* MgZn3O4 (P3m1), neutral O vacancy (site 3 of 4), 32-atom cell: PBE+D3 computed widest gap near the Fermi level 1.105 eV, computed gap between filled and empty levels 1.105 eV; vs expt.: Mg0.25Zn0.75O (alloy, wurtzite, P63mc): band gap 3.8 eV (film, 300 K, optical absorption)